Simulation summary

WC-type tungsten mononitride, (0001) in-plane biaxial strain of +0.8%
functional: PBEsol
remark: without LO-TO splitting
highest optical phonon frequency at Γ: 476 1/cm

trigonal InGaPSb (#156)
functional: PET-OMAD-S (machine-learned potential)
mean atomic volume: 26.8 A^3/atom

rhombohedral InSbSe2Te (#160)
functional: vdW-DF-cx
remark: doubtful: it includes the strain energy of another functional's geometry
enthalpy of formation: -0.29 eV per atom

cubic aluminum nitride (#216)
functional: PET-OMat-S+D3(BJ) (machine-learned potential)
mean atomic volume: 10.4 A^3/atom
experiment: AlN (P63mc): volume 10.43 Å³/atom (diffraction)

trigonal CdZnS2 (#156), (0001)-plane biaxial strain: +1%, cell clamped out of plane
functional: PBEsol
calculated band gap: 1.24 eV

tetragonal ZrMoCoSi2 (#119)
functional: PBEsol
magnetization M: 0.19 μB per atom

orthorhombic AlB3As4 (#44)
functional: LDA
average DOS within approximately ±0.4 eV of the Fermi level: 0.156 states/eV per atom

8H-silicon carbide, [0001] axis strained uniaxially by -1.5%
functional: r2SCAN+D3(BJ)
mean atomic volume: 10.1 A^3/atom
experiment: unstrained SiC (8-layer polytype, P63mc): volume 10.34 Å³/atom (diffraction)

rhombohedral PbMg2I6 (#160), [0001] axis strained uniaxially by -2.4%
functional: PBE+D3(BJ)
conduction-band effective mass: 0.56 m₀

TlSe-type thallium indium ditelluride, keeping the TlInSe2 lattice
functional: LDA
average DOS within approximately ±0.2 eV of the Fermi level: 0.087 states/eV per atom

orthorhombic Mg2Cd2SSeTe2 (#25), (001) in-plane biaxial strain of +1%
functional: PBEsol
hole effective mass mh* harmonically averaged over directions: 0.295 m₀

rhombohedral AuSbO2 (#166)
functional: MACE-MPA-0 (machine-learned potential)
lowest optical-branch frequency at the BZ center (negative for an imaginary mode): -104.4 1/cm